Ba6GeN2Te [No. 187] was studied in MACE-MPA-0 (machine-learned potential) (remark: without LO-TO splitting), where its highest phonon wavenumber at q = 0 (without LO–TO splitting) equals 346 1/cm.

GeSb2Te4 [R-3m] (-2.25% uniaxial strain along [1-100]) was studied in DFT (PBEsol), where its c equals 39.11 angstrom, its crystal density equals 6.835 g/cm3, its average nearest-neighbor distance ⟨dNN⟩ equals 2.957 angstrom, its minimum first-shell coordination distance d_min of Te equals 2.919 angstrom, its longest Te bond length in the first coordination shell equals 3.244 angstrom and its average Poisson strain equals 0.814 %. Experimentally, unstrained GeSb2Te4 (R-3m) has a = 4.25, c = 41 Å (selected-area electron diffraction). Experimentally, unstrained GeSb2Te4 (stable, layered, R-3m) has a density of 6.467 g/cm³ (calculated from lattice parameters).

Within rSCAN, CoFe [No. 65] is found to have an electronic density of states near the Fermi level (within about 0.2 eV) of 0.520 states/eV per atom, a Fermi-surface average of vF of 5.530 10⁵ m/s, a spin polarization ratio near the Fermi energy of -48.93 % and a largest atomic spin magnetic moment of 2.774 μ_B. When Fe0.5Co0.5 (B2, Pm-3m) is measured, the ordered moment is 3 μB (for Fe, ordered alloy, approximate value, polarised neutron diffraction).

S4SeZn5 [No. 119] (+2.4% biaxial strain in the (001) plane) was studied in DFT (LDA), where its conduction-band effective mass equals 0.13 m_0.